Simulation summary

At the r2SCAN+rVV10 level, Sn$_{6}$C$_{5}$Ge (space group P3m1, #156) shows a volume of 17.7 Å³/atom. At the LDA level, PbSnTe2 (space group R-3m) shows a volume of 31.3 Å³/atom. According to PBE+U, SrHoNi$_{2}$O$_{5}$ (space group P4/mmm, #123) has a volume of 12.3 Å³/atom. According to PBEsol, Ga$_{2}$Al$_{2}$P$_{3}$As (space group Pm, #6) has a volume of 20.9 Å³/atom. At the PBE level, GaInPSb (space group Pmm2, #25) (-1% (001) biaxial strain) shows a volume of 27.8 Å³/atom. According to PET-MAD-S 1.6+D3(BJ) (machine-learned potential), TiZrS4 (space group P3m1) has a volume of 21.2 Å³/atom. At the PW91 level, HfSnO$_{4}$ (space group Cmmm, #65) shows a volume of 12.9 Å³/atom. According to PBE+U, Eu$_{2}$Pd$_{4}$Bi$_{5}$ (space group P2$_{1}$/m, #11) has a volume of 25.5 Å³/atom. According to PBEsol, Cs$_{2}$PbSnBr$_{6}$ (space group P4/mmm, #123) (P4/mmm site ordering, fraction of unlike pairs = 33%) has a volume of 39.5 Å³/atom. According to PET-OMat-S (machine-learned potential), SnWO$_{5}$ (space group Cc, #9) (uniaxially strained by -3% along [010]) has a volume of 12.4 Å³/atom. At the PBEsol level, Ag$_{2}$Nb$_{3}$S$_{6}$Te (space group Amm2, #38) shows a volume of 18.9 Å³/atom. In the lab, Ge (Fd-3m) shows a volume of 22.64 Å³/atom (298 K, diffraction). At the vdW-DF-cx level, hexagonal-diamond Ge (space group P63/mmc) shows a volume of 23.9 Å³/atom. At the rev-vdW-DF2 level, PbSnCSe (space group R3m, #160) shows a volume of 25.9 Å³/atom. According to PBE, CdSn$_{3}$S$_{4}$ (space group R-3m, #166) (uniaxially strained by -3% along [0001]) has a volume of 23.7 Å³/atom. According to r2SCAN, SrAuSi$_{3}$ (space group I4mm, #107) has a volume of 19.4 Å³/atom. At the SevenNet-0 (machine-learned potential) level, Pb$_{2}$HfTiO$_{6}$ (space group P4mm, #99) shows a volume of 13.9 Å³/atom. At the PBE level, YSc$_{2}$AlN$_{4}$ (space group C2/m, #12) (+1% (100) biaxial strain) shows a volume of 11.9 Å³/atom. Measurements on Na (P63/mmc) find a volume of 37.81 Å³/atom (5 K, diffraction). At the PW91 level, Na (space group P63/mmc) shows a volume of 36.6 Å³/atom. According to PBE, LiMg$_{2}$Pt (space group Fm-3m, #225) (-1% (111) biaxial strain) has a volume of 16.3 Å³/atom. At the PBEsol level, Mg$_{2}$AsO$_{5}$ (space group Pnnm, #58) shows a volume of 13.2 Å³/atom. At the LDA level, CoAuAl$_{3}$ (space group P3m1, #156) (uniaxially strained by -2% along [0001]) shows a volume of 14.6 Å³/atom. Experiment gives unstrained LiTaO3 (R3c) a volume of 10.57 Å³/atom (293 K, diffraction). According to PET-OMat-S (machine-learned potential), LiNbO3-type LiTaO$_{3}$ (+2.4% (0001) biaxial strain) has a volume of 11.2 Å³/atom. At the LDA level, Sr$_{2}$HfLaO$_{6}$ (space group Fm-3m, #225) shows a volume of 15.6 Å³/atom. At the SevenNet-l3i5 (machine-learned potential) level, MnFe$_{2}$Ni$_{3}$ (space group P2/m, #10) (-0.75% (001) biaxial strain) shows a volume of 11.2 Å³/atom.